{"formula": "rubidium potassium niobium oxide Rb₂KNb₃O₉", "sg": "P3m1", "case": "at 3 GPa", "xc": "HSE06 hybrid DFT", "calculated VBM–CBM gap [eV]": 3.90}
{"formula": "tin lead mercury selenide Sn₄PbHgSe₆", "sg": "C2/m", "xc": "MS-B86bl", "calculated VBM–CBM gap [eV]": 0.00}
{"formula": "LiCoN", "sg": "Pmn21", "case": "+3% biaxial strain in the (010) plane", "xc": "HSE06 hybrid DFT", "calculated VBM–CBM gap [eV]": 0.00}
{"formula": "C₂N₂Se", "sg": "Cmce", "xc": "DSH", "calculated VBM–CBM gap [eV]": 7.11}
{"formula": "AlGaBSb₃", "sg": "Cm", "xc": "HSE06 hybrid DFT", "calculated VBM–CBM gap [eV]": 0.63}
{"formula": "6H hexagonal perovskite Ta₂SrBa₃O₉", "case": "at 9 GPa", "xc": "DFT-LDA", "calculated VBM–CBM gap [eV]": 4.02}
{"formula": "orthorhombic AgCNS", "case": "+2% uniaxial strain along [001]", "experiment": "AgCNS (C2/c): band gap = 3.4 eV (powder, nanostructure, diffuse reflectance)", "xc": "evGW0@r2SCAN", "calculated VBM–CBM gap [eV]": 4.00}
{"formula": "strontium magnesium lead nitride SrMg₃PbN₄", "sg": "P1", "case": "P1 order with 46% unlike pairs", "xc": "GW (G0W0@r2SCAN)", "remark": "doubtful: a label or description may not fit the structure that was computed", "calculated VBM–CBM gap [eV]": 1.15}
{"formula": "K2SrZn2Se3S", "sg": "P1", "case": "P1 order with 41% unlike pairs", "xc": "HSE06 hybrid DFT", "calculated VBM–CBM gap [eV]": 2.67}
{"formula": "barium scandium niobium oxide Ba₂ScNbO₆", "sg": "Amm2", "xc": "HSE06 hybrid DFT", "calculated VBM–CBM gap [eV]": 2.64}
{"formula": "Cs2AuCuTe2", "sg": "C2/m", "case": "on the lattice of Rb2AuCuTe2", "xc": "B3LYP", "calculated VBM–CBM gap [eV]": 2.74}
{"formula": "CdSiN2", "sg": "I-42d", "xc": "PBEsol+D3(BJ)", "calculated VBM–CBM gap [eV]": 1.87}
{"formula": "lithium gallium nitride", "sg": "Ia3̄", "case": "-1% biaxial strain in the (110) plane", "experiment": "unstrained Li3GaN2 (Li3AlN2 type, Ia-3): optical gap = 4.15 eV (298 K, optical absorbance and photoacoustic)", "xc": "DD-RSH-CAM+SOC", "calculated VBM–CBM gap [eV]": 4.54}
{"formula": "iron ruthenium copper oxide FeRuCu₂O₈", "sg": "I4̄", "case": "on the lattice of FeRuAg2O8", "xc": "DFT (PBEsol)", "calculated VBM–CBM gap [eV]": 0.00}
{"formula": "zirconium silver silicide ZrAgSi₂", "sg": "P4/nmm", "xc": "HSE06 hybrid DFT", "calculated VBM–CBM gap [eV]": 0.00}
{"formula": "cesium sodium osmium oxide CsNaOsO₄", "sg": "I4̄", "xc": "HSE06 hybrid DFT", "calculated VBM–CBM gap [eV]": 2.40}
{"formula": "strontium zirconium antimonide SrZrSb₂", "sg": "R3̄m", "case": "on the lattice of SrTiSb2", "xc": "HSE06 hybrid DFT", "calculated VBM–CBM gap [eV]": 0.00}
{"formula": "Ru₂CeBP", "sg": "Cmcm", "xc": "HSE06 hybrid DFT", "calculated VBM–CBM gap [eV]": 0.00}
{"formula": "NiAs-type BaO", "sg": "P63/mmc", "experiment": "BaO (Fm-3m): band gap = 4.2 eV (single crystal)", "xc": "r2SCANh", "calculated VBM–CBM gap [eV]": 3.65}
{"formula": "magnesium mercury zinc telluride MgHg₂ZnTe₄", "sg": "P4̄m2", "xc": "HSE12", "calculated VBM–CBM gap [eV]": 1.44}
{"formula": "HfTaNbN3", "sg": "P3m1", "case": "on the lattice of VTaNbN3", "xc": "DFT (PBEsol)", "calculated VBM–CBM gap [eV]": 0.00}
{"formula": "zinc diphosphide", "sg": "R3m", "case": "on the lattice of HgP2", "experiment": "unstrained ZnP2 (P41212): band gap = 2.22 eV (4.2 K, indirect absorption edge)", "xc": "rev-vdW-DF2", "calculated VBM–CBM gap [eV]": 0.45}
{"formula": "Mn-Pt-Pd-Zn compound MnPtPdZn", "sg": "F4̄3m", "case": "at 4 GPa", "xc": "DFT (PBEsol)", "calculated VBM–CBM gap [eV]": 0.00}
{"formula": "GaIn₇P₅As₃", "sg": "P3m1", "xc": "M06-2X", "calculated VBM–CBM gap [eV]": 3.53}